DFT results

Crystal & Symmetry & System & Functional & Result & experimental value \\
\hline
Rb$_6$Fe$_6$SnSi$_{17}$O$_{48}$ & No. 1 & neutral oxygen vacancy, at the O-rich extreme & r2SCAN+U & formation energy E$_f$ 2.55 eV & - \\
Pt$_3$In$_2$P$_2$ & No. 166 & - & r2SCAN+rVV10 & calculated band-gap energy 0.00 eV & - \\
ZrSnSeS$_2$ & No. 62 & - & r2SCAN+rVV10 & calculated band-gap energy 0.90 eV & - \\
Cs$_6$AlSb$_3$ & No. 194 & - & r2SCAN+rVV10 & bulk modulus 14 GPa & - \\
LaCuSb$_2$ & No. 129 & (102) slab & r2SCAN+rVV10 & electron work function 3.86 eV & - \\
Ca20PbHgSn6As6Se18 & P31m & - & r2SCAN+rVV10 & crystallographic density D$_x$ 4.54 g/cm3; energy relative to the most stable decomposition products 30 meV atom⁻¹; cohesive energy E$_c$ 4.33 eV atom⁻¹ & - \\
Cs$_3$In$_2$AlTe$_6$ & No. 140 & - & r2SCAN & electronic dielectric permittivity ε$_{el}$ (r2SCAN meta-GGA) 5.82 & - \\
CaAlCrO4 & Pnma & - & r2SCAN & mean atomic volume 9.8 Å³ per atom & - \\
CsSi$_{17}$P$_3$ & No. 59 & - & r2SCAN+rVV10 & mean atomic volume 21.5 Å³ per atom & - \\
Zr5Pd6Sn9 & P2221 & (100) surface, slab: large & r2SCAN & r2SCAN E$_{ad}$(CO) -0.21 eV & - \\
La$_3$BSb & No. 221 & (310) slab & r2SCAN & E$_{surf}$ 0.81 J/m² & - \\
Li$_7$Ta$_7$WO$_{24}$ & No. 146 & - & HSE06 & calculated band-gap energy 4.80 eV & - \\
Ca$_4$GeTe$_2$ & No. 122 & (001) slab & r2SCAN+rVV10 & E$_{surf}$ 0.72 J/m² & - \\
Na$_2$BiSbO$_6$ & No. 14 & - & r2SCAN & shear modulus G 85 GPa; Young's modulus of elasticity 206 GPa & - \\
Zn2PdO4 & Cmmm & (041) surface & r2SCAN & E$_{surf}$ 1.18 J/m² & - \\
TcPd$_6$Au & No. 12 & - & PBEsol & calculated band-gap energy 0.00 eV & - \\
ZnGaAlSiAs$_4$ & No. 113 & - & HSE06 & total magnetic moment per atom 0.00 μB per atom & - \\
RbAg2NbS4 & I222 & (301) surface & r2SCAN+rVV10 & E$_{surf}$ 0.32 J/m² & - \\
SrTa$_4$C$_4$ & No. 87 & - & PBEsol & total magnetic moment per atom 0.00 μB per atom & - \\
NiHg$_4$ & No. 229 & - & r2SCAN+rVV10 & crystallographic density D$_x$ 13.06 g/cm3; cohesive energy E$_c$ 1.59 eV atom⁻¹; total density of states (TDOS) at E$_F$ 0.27 per eV per atom & - \\
Rb2GdThO3N & Pm & - & r2SCAN+rVV10 & mean atomic volume 18.7 Å³ per atom & - \\
fluorite-type manganese(II) fluoride & - & - & r2SCAN & shear modulus G 36 GPa; Young's modulus of elasticity 99 GPa & MnF2 (P42/mnm): shear modulus = 30 GPa (single crystal, Voigt-Reuss-Hill average of measured single-crystal constants) \\
MnFeSi & No. 189 & (30$\bar{3}$2) slab & r2SCAN & E$_{surf}$ 2.06 J/m² & - \\
Ti6O7N3 & Cm & - & r2SCAN & total magnetic moment per atom 0.00 μB per atom & - \\